{"formula": "tetragonal HfO2(100)", "case": "8.9 Å film", "xc": "r²SCAN+D3(BJ)", "ionization potential (IP) [eV]": 5.3}
{"formula": "double perovskite Ba2MnMoO6", "lab value": "a = 8.182 Å (diffraction)", "xc": "r²SCAN", "unit cell dimension a [angstrom]": 8.187}
{"formula": "zirconium tantalum carbide (ZrTa7C8)", "sg": "#10", "case": "N_{C} center (site 1 of 4), 12.5% N", "xc": "WC", "N(E) within ~0.4 eV of EF [states/eV per atom]": 0.305}
{"formula": "InGa5As2PSb3", "sg": "#8", "xc": "GGA-PBE", "atomic volume [Å³/atom]": 27}